Compound & Space group & Case & Theory & Remark & Result & observed \\
\hline
Hf5Si3 & P63/mcm & Au substituting for Hf (8-fold site), 1 in 20 & r2SCAN & - & cell parameter a 7.849 Å; lattice parameter c 5.479 Å; average nearest-neighbor distance at the 8-coordinate dopant site 2.799 Å; relative change in volume per atom -0.345 % & - \\
rhombohedral KCdN3O6 & R3 & substitutional strontium on the potassium site, 1 in 4 & HSE06 & - & computed largest energy gap near the Fermi level 3.191 eV; computed E_LUMO − E_HOMO 0.141 eV; total magnetization of the cell 1 Bohr magnetons; largest atomic spin magnetic moment 0.134 Bohr magnetons & - \\
CaAl2Te4 & - & slab model of the (100) surface, about 12 Å thick (on the ordered crystal's own axes), with S for the outermost Te & HSE12 & - & computed lowest direct band-gap energy E_dir 2.991 eV & - \\
tetragonal V5S4 & I4/m & substitutional tin on the vanadium site (7-fold site), 1 in 15 & SOGGA & - & energy of substitution 4.94 eV & - \\
cubic AgCuAl6 & Fm-3m & substitutional manganese on the copper site, 1 in 4 & HSE06 & doubtful & spin polarization around the Fermi energy -0.29 % & - \\
D019 MoIr3 & - & - & MACE-MPA-0 (machine-learned potential) & - & atomic volume 14.5 Å³ per atom & volume 14.29 Å³/atom (diffraction) \\
hexagonal Pt2Si3 & P63/mmc & substitutional titanium on the silicon site (4-fold site), 1 in 18 & r2SCAN & - & N(E) within ~0.4 eV of EF 0.270 states/eV per atom & - \\
cubic AuSb & Fm-3m & neutral vacant antimony site, 32-atom cell, Sb-rich & r2SCAN & - & formation enthalpy 1.07 eV & - \\
monoclinic ordered Zr0.5Ti0.5SnTe4 & C2/m & - & PET-MAD-S 1.6 (machine-learned potential) & doubtful: it includes the strain energy of another functional's geometry & formation enthalpy -0.52 eV per atom & - \\
Ti2VSi2Ge & Cmmm & (010) surface, 12.8 Å film & r2SCAN+rVV10 & - & E_surf 1.31 J m⁻² & - \\
stannite Cu2ZnGeTe4 & - & substitutional cobalt on the germanium site, 1 in 4 & PBEsol+SOC & doubtful: the moment doesn't fit the electron count, so bands are partly filled on this k-mesh & total magnetization of the cell 2.111 Bohr magnetons; largest atomic spin magnetic moment 1.698 Bohr magnetons; largest magnitude of the atomic orbital moment μL 0.212 Bohr magnetons & - \\
triclinic NaLiMnI3Br & P1 & - & PBEsol & - & formation enthalpy -1.06 eV per atom & - \\
cubic Ba2PoMnO6 & Fm-3m & - & r2SCAN & not the ground state & formation enthalpy -2.26 eV per atom & - \\
rhombohedral ordered In0.75Ga0.25P0.5Sb0.5(11-20) surface & R3m & 4.3 Å film & HSE06 & - & VBM depth below vacuum 5.50 eV & - \\
trigonal CsNaHgF6 & P312 & - & SevenNet-l3i5 (machine-learned potential) & - & minimum optical phonon frequency ω_min at the Γ point (imaginary modes negative) 42.45 cm^-1 & - \\
HgTl2SnI4 & C2/m & - & HSE06 & - & shortest interatomic distance d_min 3.167 Å & - \\
triclinic Pt8PdCu2 & P-1 & - & r2SCAN & - & cell parameter a 3.881 Å; b lattice parameter 6.140 Å; lattice parameter c 7.255 Å & - \\
Nb4Ru5Ir & P-1 & (001) surface, 12.2 Å film & LDA & doubtful: it includes the strain energy of another functional's geometry & E_surf 3.16 J m⁻² & - \\
orthorhombic K2AgVS4(0 1 0) surface & Fddd & 16.1 Å film & LDA & - & VBM depth below vacuum 4.89 eV & - \\
La9Ga4 & I4/m & (001) surface, 7.6 Å film & PBEsol & - & E_surf 0.90 J m⁻² & - \\
tetragonal ordered BaPbHf0.5Zr1.5O6 & P-4m2 & - & SCAN & doubtful: it includes the strain energy of another functional's geometry & formation enthalpy -3.23 eV per atom & - \\
rhombohedral CdAt2 & R-3m & - & rVV10 & without LO-TO splitting & highest Γ-point phonon frequency 114 cm^-1 & - \\
Au7AgIn2Sb2 & I4/mmm & Bi substituting for Sb, 1 in 4 & MACE-MPA-0 (machine-learned potential) & - & energy of substitution 0.03 eV & - \\
Cd3ZnS3Se & Cm & (010) surface, 6.1 Å film & r2SCAN+D3(BJ) & doubtful: it includes the strain energy of another functional's geometry & E_surf 0.53 J m⁻² & - \\
B8 aluminum arsenide & - & substitutional mercury on the aluminum site, 1 in 18 & r2SCAN & - & energy of substitution 1.98 eV & - \\
orthorhombic W8Ru6CoNi & Cmmm & - & vdW-DF2 & - & N(E) within ~0.4 eV of EF 0.830 states/eV per atom & - \\
orthorhombic VCr3 & Cmcm & - & LDA & - & N(E) within ~0.4 eV of EF 0.642 states/eV per atom & - \\
Mg5In2Sn2 & - & slab model of the (001) surface, about 12 Å thick (on the ordered crystal's own axes), with Ga for the outermost In & HSE06 & - & computed band gap 0.00 eV & - \\
chalcopyrite copper aluminum diselenide & - & substitutional palladium on the aluminum site, 1 in 10 & HSEsol & - & computed largest energy gap near the Fermi level 1.180 eV & undoped CuAlSe2 (I-42d): band gap 2.67 eV (295 K) \\
monoclinic ordered Hf0.5Zr0.5S1.5Te0.5 & P2/m & substitutional antimony on the hafnium site (4-fold site), 1 in 4 & N12 & - & computed E_LUMO − E_HOMO 0.000 eV & - \\
orthorhombic Sr8MgIn2 & Immm & - & r2SCAN & - & N(E) within ~0.4 eV of EF 0.801 states/eV per atom & - \\
tetragonal Pd2CuAl4 & P4/mmm & substitutional gallium on the aluminum site, 1 in 16 & PET-OMAD-S (machine-learned potential) & - & energy of substitution 0.34 eV & - \\